DFT results

r²SCAN predicts that ScPdZn(100) surface (Cmcm) (8.5 Å thick film) has a work function of 4.0 eV.
GGA-PBE gives the (11-20) surface of V2AlC MAX phase (P63/mmc) (7.2 Å film) a work function of 3.5 eV.
GGA-PBEsol gives a (0001)-oriented film of RuIr (~9 Å slab cut parallel to {0001} of the hexagonal parent structure, with Rh occupying the outermost Ir sites) a work function of 5.2 eV.
Measurements on PtSi (Pnma) find a work function of 5.4 eV (300 K). RPBE gives the (100) surface of orthorhombic PtSi (Pnma) (5.7 Å film) a work function of 4.9 eV.
GGA-PBEsol gives TiVSi4(010) surface (Amm2) (3.5 Å thick film) a work function of 4.6 eV.
PBE+D3(BJ) gives a two-dimensional structure of HfVSe4 (P2/m) (2L) a work function of 5.4 eV.
Experimentally, Ti2O3 (R-3c) has a work function of 3.9 eV (single crystal, (10-12) face, UHV cleaved). GGA-PBEsol predicts that Th2S3-type titanium sesquioxide(001) surface (8.2 Å thick film) has a work function of 3.8 eV.
GGA-PBE predicts that Mg6SiGe2(001) surface (Immm) (6.7 Å thick film) has a work function of 3.9 eV.
GGA-PBEsol gives VWCo2Si2(010) surface (Pmc2_1) (13.6 Å thick film) a work function of 4.5 eV.
r²SCAN gives TiMoAl4(001) surface (C2/m) (18.1 Å thick film) a work function of 4.2 eV.
GGA-PBEsol gives MgNi2Ga(110) surface (Fm-3m) (6.2 Å thick film) a work function of 4.4 eV.
r²SCAN+D3(BJ)-ATM predicts that the (110) surface of TaNbSe8 (P422) (12.5 Å film) has a work function of 4.1 eV.
r²SCAN predicts that a (110) film of PdHg (about 11 Å thick) has a work function of 4.4 eV.
Experiment gives NiSi2 (Fm-3m) a work function of 5.03 eV. vdW-DF2 predicts that CaF2-type nickel disilicide(311) surface (8.1 Å thick film) has a work function of 5.0 eV.
GGA-PBE gives TaWN2(11-20) surface (P-6m2) (4.4 Å thick film) a work function of 4.0 eV.
r²SCAN+SOC predicts that titanium diantimonide(101) surface (I4/mcm) (8.7 Å thick film) has a work function of 4.1 eV.
GGA-PBE predicts that Mn2STe(11-20) surface (R3m) (8.3 Å thick film) has a work function of 4.6 eV.
In the lab, the (100) surface of Sn (I41/amd) shows a work function of 4.4 eV ((100) face). optB86b-vdW predicts that the (100) surface of β-Sn (I41/amd) (8.7 Å film) has a work function of 4.3 eV.
GGA-PBE gives Y_Ta in a sheet of tantalum diselenide (with 25% yttrium) a work function of 5.5 eV.
r²SCAN+rVV10 gives VW3Si8(010) surface (Immm) (11.8 Å thick film) a work function of 4.6 eV.
GGA-PBEsol predicts that HfZrC2(10-10) surface (R-3m) (5.7 Å thick film) has a work function of 4.0 eV.
GGA-PBEsol gives α-zirconium monosilicide(001) surface (Pnma) (5.3 Å thick film) a work function of 4.0 eV.
GGA-PBE gives the (110) surface of VNiSi (F-43m) (3.9 Å film) a work function of 4.4 eV.
GGA-PBE predicts that a (110) film of GaCo (about 12 Å thick) has a work function of 4.8 eV.
GGA-PBE predicts that the (001) surface of Ni3Bi4 (C2/m) (5.5 Å film) has a work function of 3.9 eV.
In experiments on the (110) surface of Cu (Fm-3m), the work function is 4.48 eV (single crystal, (110) face, photoelectric yield). GGA-PBE predicts that copper(110) surface (Fm-3m) (7.6 Å thick film) has a work function of 4.5 eV.
LDA gives HfNbC2(110) surface (P4/mmm) (4.6 Å thick film) a work function of 3.5 eV.
r²SCAN predicts that the (100) surface of D022 VPt3 (I4/mmm) (3.8 Å film) (remark: doubtful) has a work function of 5.4 eV.
GGA-PBEsol predicts that FeTi2S4(001) surface (C2/m) (15.0 Å thick film) (remark: doubtful) has a work function of 5.0 eV.
Measurements on RuO2 (P42/mnm) find a work function of 4.9 eV. GGA-PBE gives rutile-type ruthenium oxide(001) surface (4.6 Å thick film) a work function of 4.4 eV.
GGA-PBE predicts that Pd2GeSi(100) surface (Pmn2_1) (3.4 Å thick film) has a work function of 4.6 eV.
PBE+D3(BJ) predicts that a two-dimensional structure of SnCuO2 (P4mm) (4L) (remark: doubtful) has a work function of 4.9 eV.